First-principles data

Ca2PdH5 (space group Cmmm, #65); r²SCAN+rVV10; V/N 10.8 Å3/atom
Mg2P2Se6 (space group P2, #3); r²SCAN+rVV10; V/N 23.7 Å3/atom [expt.: Mg2P2Se6 (R-3): volume 23.91 Å³/atom (diffraction)]
Ga4SiS4 (space group Pa-3, #205); r²SCAN+rVV10; V/N 20.5 Å3/atom
Ni2InSb (space group Pmma); DFT (r2SCAN); r2SCAN square-wire resistivity ρ (w = 8 nm, T = 300 K) 17.0 μΩ·cm
Ba5Zn2Ga3Pb (space group P-6m2, #187); DFT (r2SCAN); ρ(300 K) 56.8 μΩ·cm
1T-ZrSe2 (space group P-3m1); r²SCAN+rVV10; V/N 25.6 Å3/atom
HfTaC2 (space group P4/mmm, #123); DFT (r2SCAN); mass density 13.59 g cm⁻³; decomposition energy ΔE_d (compound minus competing phases) 27 meV atom⁻¹; cohesive energy 8.29 eV atom⁻¹; total DOS at the Fermi energy 0.26 per eV per atom [expt.: Ta0.5Hf0.5C (alloy, rock salt, Fm-3m): density 13.6 g/cm³ (X-ray diffraction)]
BaIrGaGe2 (space group Imm2, #44); DFT (r2SCAN); V/N 21.6 Å3/atom
BiI2Br (space group Pnma, #62); r²SCAN+D4; V/N 41.5 Å3/atom
Tl2HgS2 (space group Pbam, #55); r²SCAN+rVV10; V/N 27.4 Å3/atom
NaSnP (space group P63mc); hybrid DFT (HSE06); calculated E_g (direct) 1.72 eV
calcium dichloride (space group P42/nmc, #137); r²SCAN+rVV10; V/N 24.7 Å3/atom [expt.: CaCl2 (Pnnm): volume 28.09 Å³/atom (diffraction)]
TaHS2 (space group P63/mmc, #194); rev-vdW-DF2; mass density 6.73 g cm⁻³; decomposition energy ΔE_d (compound minus competing phases) -86 meV atom⁻¹
Pb2InI5 (space group P3m1, #156); rev-vdW-DF2; V/N 42.5 Å3/atom
thortveitite-type magnesium diarsenate; hybrid DFT (HSE06); calculated E_g (direct) 5.58 eV; mass density 3.96 g cm⁻³; decomposition energy ΔE_d (compound minus competing phases) -4 meV atom⁻¹ [expt.: density 3.982 g/cm³ (thortveitite type, directly measured density)]
LiGaPo2 (space group P-4m2, #115); r²SCAN+rVV10; V/N 32.0 Å3/atom
TiCuAl2 (space group P4/mmm); linear response in PBEsol; electron-phonon coupling constant λ 0.22
calcium indium sulfide (space group I-4, #82); DFT (r2SCAN); net magnetization 0.00 μB per atom
Ag2InGaSe4 (space group I-4, #82); hybrid DFT (HSE06); formation energy -0.57 eV atom⁻¹
PdZr3S6 (space group P31m, #157); r²SCAN, under hydrostatic pressure; bulk modulus from hydrostatic compression 50 GPa
HgAsO3 (space group P-31m); DD-r²SCANH with spin-orbit coupling; calculated band gap E_g 3.42 eV
DyAu2Al2 (space group P4/nmm); DFT (r2SCAN) (remark: 4f moments left out); net magnetization 0.00 μB per atom
CuBe2BS4 (space group Pmn21, #31), temperature: 300; Boltzmann equation in r²SCAN; average lattice thermal conductivity at room temperature (r2SCAN) 17.8 W/m·K; lattice thermal conductivity along the least conductive direction at room temperature (BTE, r2SCAN) 16.06 W/m·K; anisotropy factor κ_lat(max)/κ_lat(min) at room temperature from the BTE with the r2SCAN meta-GGA 1.21; average phonon broadening relative to mode frequency at room temperature from the BTE with the r2SCAN functional 0.8 %; r2SCAN BTE coherent share of κ_lat at room temperature 1 %
TbTl (space group Cmcm); DFT (r2SCAN); mass density 10.59 g cm⁻³; total DOS at the Fermi energy 0.76 per eV per atom